First-principles data

* MgCdZn2S4 [#156]: PBEsol+D3(BJ) calculated smallest direct gap 1.584 eV
* B4N3P [#8]: HSE06@PBE calculated smallest direct gap 2.944 eV
* ordered Ge0.5Si0.5O2 [#82], -0.75% biaxial strain in the (110) plane: HSE06@PBE calculated smallest direct gap 6.463 eV
* Pb2HfZrO6 [P4mm]: GGA-PBE calculated smallest direct gap 2.466 eV
* Cs2PbF6 [Fm-3m], at 2 GPa: HSE06@PBE calculated smallest direct gap 5.747 eV
* tetragonal BaTiO3 [P4mm]: PBE+U calculated smallest direct gap 2.637 eV [measured: smallest direct gap = 3.05 eV (tetragonal, single crystal, 298 K, from k^2 extrapolation, optical absorption edge)]
* Sn3SiGe5C9 [P31m], +1% biaxial strain in the (0001) plane: HSE06@PBE calculated smallest direct gap 2.681 eV
* GaTe, free-standing 2D crystal: DFT-LDA calculated smallest direct gap 1.566 eV
* SrPbCl4 [#166], +3% uniaxial strain along [11-20]: WC calculated smallest direct gap 4.135 eV
* HfSiC2 [#156]: GGA-PBE calculated smallest direct gap 1.219 eV
* MgZn3O4 [P-4m2], +4.5% uniaxial strain along [110]: PBE0+D3(BJ) calculated smallest direct gap 3.569 eV [measured: MgZn3O4 (alloy, P63mc): band gap = 3.83 eV (film, optical absorption)]
* PbMg5S3Se3 [#8], at 8 GPa: GW (G0W0@PBE) calculated smallest direct gap 2.920 eV